[r2SCAN] PtScP [Pnma]: DOS at the Fermi level = 0.054 per eV per atom
[r2SCAN with spin–orbit coupling] LiPb2IO6 [C2/m]: valence-band spin-splitting energy = 0.00 meV, valence-band linear Rashba/Dresselhaus spin-splitting coefficient = 0.00 eV Å, spin splitting of the conduction band = 0.00 meV, conduction-band spin-splitting coefficient α = 0.00 eV Å
[r2SCAN shifted to the HSE06 gap] Cr2CdSeS3 [Imm2]: refractive index along the a axis at 589 nm = 3.25, b-axis refractive index at 589 nm = 3.23, refractive index along the c axis at 589 nm = 3.27
[r2SCAN] Au5As3 [Amm2]: ωp = 3.66 eV, √⟨v_F²⟩ = 6.08 ×10⁵ m/s, electrical resistivity times electron MFP = 23.8 ×10⁻¹⁶ Ω m², smallest principal plasma frequency = 3.39 eV, maximum Drude plasma frequency = 3.90 eV, electrical resistivity times electron mean free path (ρ·λ) for transport along the best axis = 21.9 ×10⁻¹⁶ Ω m²
[r2SCAN] Y4Rh2In5 [P2/m]: position of the reflectivity dip = 440 nm, reflectance R(λ_dip) = 45 %
[r2SCAN] Cr3CoAs4 [P2/m]: average QTAIM charge of Cr = 0.95 e, average QTAIM charge of Co = 0.26 e, average QTAIM charge of As = -0.78 e
[r2SCAN] Co2Zr2Si [C2/c]: volume-normalised absorption cross-section of a small spherical particle in water over 400–700 nm = 15 μm²/μm³, volume-normalised absorption cross-section of a small spherical particle in water over 700–1350 nm = 4.3 μm²/μm³
[r2SCAN+rVV10] La6Sb3As2Se [C2/m]: nearest-neighbour bond length d(La–As) = 3.08 Å, nearest-neighbour bond length d(La–Se) = 3.15 Å, nearest-neighbour bond length d(La–Sb) = 3.19 Å
[r2SCAN] Pu2C3-type thorium sesquicarbide: rigidity modulus = 86.6 GPa, E = 218 GPa, ν = 0.26, theoretical density = 10.6 g/cc, modulus of hydrostatic compression = 151 GPa, A^U = 0.03
[r2SCAN+rVV10 shifted to the HSE06 gap] CuLaCsCl6 [C2]: refractive index at 589 nm at 39° to the c axis = 1.64, b-axis refractive index at 589 nm = 1.75, refractive index at 589 nm for light polarized at 48° to a = 1.77
[r2SCAN] ZnAmSbO [P4/nmm]: Am atomic magnetic moment μ(Am) = 5.59 Bohr magnetons, Sb atomic magnetic moment μ(Sb) = -0.05 Bohr magnetons, O atomic magnetic moment μ(O) = -0.08 Bohr magnetons
[r2SCAN] InPtPdY [P-3m1]: ωp = 4.74 eV, √⟨v_F²⟩ = 5.66 ×10⁵ m/s, electrical resistivity times electron MFP = 13.5 ×10⁻¹⁶ Ω m², smallest principal plasma frequency = 3.58 eV, maximum Drude plasma frequency = 5.22 eV, electrical resistivity times electron mean free path (ρ·λ) for transport along the best axis = 11.3 ×10⁻¹⁶ Ω m²
[r2SCAN+U] Mn8O10Cl3 [P1]: average QTAIM charge of Mn = 1.77 e, average QTAIM charge of O = -1.19 e, average QTAIM charge of Cl = -0.75 e
[r2SCAN+rVV10] C24H20N4O4 [P-1]: energy separation between the two highest valence bands = 0.92 eV
[r2SCAN] Pd7GeP2 [I4/mmm]: unscreened free-electron (Drude) plasma energy = 3.90 eV, unscreened plasma energy (minimum over polarisation directions) = 2.72 eV, first (lowest) plasmon energy = 16.97 eV, −Re(ε)/Im(ε) at a wavelength of 633 nm = 0.29, total solar absorptance of an opaque surface = 40 %, visible transmittance T_vis at a film thickness of 10 nm = 25 %
[r2SCAN] AlZn2PdLa [Imm2]: interband part of Im ε(ω) at a photon energy of 3 eV = 6.8, interband part of Im ε(ω) at a photon energy of 5 eV = 6.2
[r2SCAN] Zn3W2Sc4C3 [C2/c]: nearest-neighbour bond length d(W–C) = 2.03 Å, nearest-neighbour bond length d(Sc–C) = 2.28 Å, minimum Zn–Zn interatomic distance = 2.51 Å
[r2SCAN+rVV10] C8H5FO4 [P21/m]: volume per atom = 9.8 A^3/atom; vs observed: volume 10.71 Å³/atom (297 K, diffraction)
[r2SCAN] AlY4S3 [Cmmm]: volume per atom = 22.7 A^3/atom
[r2SCAN] Am(CO3)F [P-62m]: average QTAIM charge of Am = 2.30 e, average QTAIM charge of C = 2.39 e, average QTAIM charge of O = -1.31 e, average QTAIM charge of F = -0.78 e
[r2SCAN] CuPuAsF [P4/nmm]: net spin moment = 0.00 μB per atom
[r2SCAN+U shifted to the HSE06 gap] NiCaF5 [C2/c]: refractive index along the c axis at 589 nm = 1.51, b-axis refractive index at 589 nm = 1.60, RI (589 nm, ⊥ bc plane) = 1.63
[r2SCAN] YSc5In3 [P63/mcm]: magnetic ordering (Curie) temperature = 154 K, mean-field critical temperature = 243 K, paramagnetic Curie–Weiss temperature = 243 K, total magnon bandwidth W_mag = 177 meV
[HSE06] ThPb2Ba3O9 [P-3m1]: calculated minimum direct band gap = 2.10 eV, calculated energy gap including spin-orbit interaction = 1.86 eV, calculated direct band gap with SOC = 1.88 eV